Simulation summary

| crystal | symmetry | theory | volume per atom [A^3/atom] | expt. |
|---|---|---|---|---|
| C4H14CaN2O7 | P-1 | r2SCAN+rVV10 | 9 | volume 9.30 Å³/atom (293 K, diffraction) |
| Zr2SiAsS2 | P-4m2 | r2SCAN | 18 | - |
| AgAu6Zn5 | Cmmm | r2SCAN | 16 | - |
| In2Ga7Sn | Cmmm | r2SCAN | 22 | - |
| Cs4YF7 | C2/m | r2SCAN | 26 | - |
| Sr2NiAsO6 | Fm-3m | r2SCAN+U | 12 | - |
| Mn2Co3Zn | Cmmm | r2SCAN | 12 | - |
| La6BiAs3Te2 | C2/m | r2SCAN+rVV10 | 32 | - |
| C12H18CdN2O6 | C2/c | r2SCAN+rVV10 | 8 | - |
| CaBiMgO4 | Imma | r2SCAN | 14 | - |
| Sr2NpHfO6 | C2/m | r2SCAN | 15 | - |
| NaLi2BO3 | P21/c | r2SCAN | 10 | volume 9.78 Å³/atom (diffraction) |